First-principles data

At the PBE level, orthorhombic AuCuCd₂Pb₂ in F222 shows a unit-cell edge length a of 5.367 Å, a cell length b of 10.12 Å, a length of lattice vector c of 10.22 Å, a ρ of 10.77 g/cm3, a mean NN distance of 2.905 Å and a shortest interatomic distance of 2.683 Å.

According to PBE, rhombohedral ordered LiZnP₀.₅As₀.₅ in R3m has a unit-cell edge length a of 4.146 Å, a length of lattice vector c of 20.30 Å, a ρ of 4.129 g/cm3, a mean NN distance of 2.513 Å and a shortest interatomic distance of 2.484 Å.

At the PBE level, Se_Cl in trigonal LaCl₃ in P-3 (1/18 substitution) shows a unit-cell edge length a of 7.691 Å, a length of lattice vector c of 4.378 Å, an average distance from the dopant site to its 11 nearest neighbors of 3.359 Å and an atomic volume change ΔΩ/Ω_0 of 1.612 %.

At the LDA level, tetragonal Si₃CGe₂ in I-4m2 shows a unit-cell edge length a of 3.595 Å and a length of lattice vector c of 15.54 Å.

At the PBEsol level, rhombohedral VSiC₂ in R3m shows a unit-cell edge length a of 3.090 Å and a length of lattice vector c of 15.79 Å.

According to PBE+D3(BJ), Te substituting for Se (next to 3 Hf) in Hf2ZrSe6 in C2/m (1 in 36) has a unit-cell edge length a of 13.79 Å, a cell length b of 3.731 Å, a length of lattice vector c of 8.882 Å, an average distance from the dopant site to its 3 nearest neighbors of 2.866 Å and an atomic volume change ΔΩ/Ω_0 of 0.699 %.

At the PBE+D3(BJ) level, trigonal TiMoSSe₃ in P3m1 shows a unit-cell edge length a of 3.316 Å and a length of lattice vector c of 12.37 Å.

According to PBE, a sheet of GeTe has a unit-cell edge length a of 4.227 Å, a cell length b of 4.366 Å, a mean NN distance of 2.741 Å, a height difference Δz between the highest and lowest atoms of 3.055 Å and an average distance d_avg from Te to the 3 nearest atoms of 2.829 Å.

At the PBE+D3(BJ) level, N substituting for S (next to 3 Bi) in BiSb3S2Te4 in Cm (1 in 6) shows a unit-cell edge length a of 7.124 Å, a cell length b of 4.117 Å, a length of lattice vector c of 19.60 Å, an average distance from the dopant site to its 3 nearest neighbors of 2.276 Å and an atomic volume change ΔΩ/Ω_0 of -1.891 %.

At the rev-vdW-DF2 level, rhombohedral GaBNSb in R3m shows a unit-cell edge length a of 3.495 Å and a length of lattice vector c of 17.47 Å.

At the PBEsol level, Se substituting for Sb in zinc-blende InSb in F-43m (1 in 16) shows a unit-cell edge length a of 6.517 Å, an average distance from the dopant site to its 4 nearest neighbors of 2.782 Å and an atomic volume change ΔΩ/Ω_0 of -0.147 %.

At the PBE level, cubic ordered Sn₀.₈₇₅Ge₀.₁₂₅ in P-43m shows a unit-cell edge length a of 6.548 Å.

At the PBE level, a two-dimensional structure of Hf₃S₅Se shows a unit-cell edge length a of 3.676 Å, a cell length b of 9.702 Å, a mean NN distance of 2.566 Å, a height difference Δz between the highest and lowest atoms of 3.097 Å and an average distance d_avg from Se to the 3 nearest atoms of 2.691 Å.

According to r²SCAN, orthorhombic Ba₂YInSe₅ in Cmc2₁ has a unit-cell edge length a of 4.289 Å, a cell length b of 19.00 Å, a length of lattice vector c of 13.43 Å, a ρ of 5.301 g/cm3, a mean NN distance of 2.813 Å and an average distance d_avg from In to the 4 nearest atoms of 2.617 Å. Experiment gives it a = 4.252, b = 18.74, c = 13.271 Å (153 K, diffraction, on the paper's own axes).

According to PBEsol, monoclinic ordered FeGe₀.₅Si₀.₅ in P2₁ has a unit-cell edge length a of 4.525 Å, a cell length b of 4.524 Å, a length of lattice vector c of 4.531 Å, a ρ of 7.608 g/cm3, a mean NN distance of 2.312 Å and a ∠(a, c) of the conventional cell of 90.62 degrees.

According to PBE, a two-dimensional structure of ordered Bi₂Te₁.₅Se₁.₅ has a unit-cell edge length a of 4.299 Å, a cell length b of 7.454 Å and a height difference Δz between the highest and lowest atoms of 7.443 Å.

At the PBE+D3(BJ) level, hexagonal ordered MoS₀.₅Se₁.₅ in P-6m2 shows a unit-cell edge length a of 3.243 Å and a length of lattice vector c of 25.13 Å.

According to PBE, Hf substituting for Zr in CoZrP2 in P4/nmm (12.5% Hf) has a unit-cell edge length a of 3.599 Å, a length of lattice vector c of 8.875 Å, an average distance from the dopant site to its 12 nearest neighbors of 2.815 Å and an atomic volume change ΔΩ/Ω_0 of -0.264 %.

At the PBE level, trigonal ordered Cd₀.₂₅Hg₀.₃₇₅Zn₀.₃₇₅S in P3m1 shows a unit-cell edge length a of 4.068 Å and a length of lattice vector c of 26.94 Å.

At the PBE level, rutile VO2 in P42/mnm (under +2.4% of biaxial strain in the (001) plane) shows a unit-cell edge length a of 4.696 Å and a length of lattice vector c of 2.805 Å. In the lab, unstrained VO2 (rutile, P42/mnm) shows a = 4.55, c = 2.86 Å (high-temperature phase, above 68 C).

At the PBEsol level, a two-dimensional structure of TaS₂ shows a unit-cell edge length a of 3.329 Å and a height difference Δz between the highest and lowest atoms of 3.070 Å.

At the r²SCAN level, Si_C in diamond (C) (1/32 substitution) shows a unit-cell edge length a of 3.622 Å, an average distance from the dopant site to its 4 nearest neighbors of 1.744 Å and an atomic volume change ΔΩ/Ω_0 of 5.057 %.

According to LDA, ScCu2InO4 in C2/m has a unit-cell edge length a of 11.48 Å, a cell length b of 3.223 Å, a length of lattice vector c of 5.609 Å, a ρ of 5.691 g/cm3, a mean NN distance of 1.881 Å and a ∠(a, c) of the conventional cell of 99.48 degrees.

According to PBEsol, Sn_Al (site 2 of 2) in tetragonal ordered Al₀.₇₅In₀.₂₅ in I4/mmm (1/24 substitution) has a unit-cell edge length a of 4.200 Å, a length of lattice vector c of 8.601 Å, an average distance from the dopant site to its 12 nearest neighbors of 3.072 Å and an atomic volume change ΔΩ/Ω_0 of 2.014 %.

According to PBEsol, Ge substituting for P in Li2PNO2 in Cmc21 (1 in 6) has a unit-cell edge length a of 9.103 Å, a cell length b of 5.429 Å, a length of lattice vector c of 4.776 Å, an average distance from the dopant site to its 4 nearest neighbors of 1.791 Å and an atomic volume change ΔΩ/Ω_0 of 2.944 %.

According to PBE, vacancy-ordered double perovskite Cs₂PbCl₆ has a unit-cell edge length a of 10.84 Å, a ρ of 3.576 g/cm3, a mean NN distance of 2.853 Å and a shortest interatomic distance of 2.573 Å. In the lab, Cs2PbCl6 (Fm-3m) shows a = 10.42 Å (K2PtCl6 type).

According to PBEsol, PbSi5N8 in R-3m has a unit-cell edge length a of 5.652 Å and a length of lattice vector c of 14.27 Å.

At the PBEsol level, Ag_Ni in cubic NiTi₂ in Fm-3m (1/8 substitution) shows a unit-cell edge length a of 5.817 Å, an average distance from the dopant site to its 8 nearest neighbors of 2.676 Å and an atomic volume change ΔΩ/Ω_0 of 2.604 %.

At the PBE+D3(BJ) level, WSeS in P-6m2 shows a unit-cell edge length a of 3.214 Å and a length of lattice vector c of 24.93 Å.

According to PBEsol, cooperite (PtS) (at a (001) biaxial strain of -1%) has a unit-cell edge length a of 3.439 Å and a length of lattice vector c of 6.120 Å. In experiments on unstrained PtS (cooperite, P42/mmc), a = 3.47, c = 6.1 Å.

According to PBEsol, monoclinic PtPd₂NiGe₄ in Pm has a unit-cell edge length a of 5.625 Å, a cell length b of 3.582 Å, a length of lattice vector c of 6.055 Å, a ρ of 10.30 g/cm3, a mean NN distance of 2.439 Å and a ∠(a, c) of the conventional cell of 90.17 degrees.

At the r²SCAN+D3(BJ) level, monoclinic BiSb₃SeTe₅ in Cm shows a unit-cell edge length a of 7.393 Å, a cell length b of 4.269 Å and a length of lattice vector c of 20.55 Å.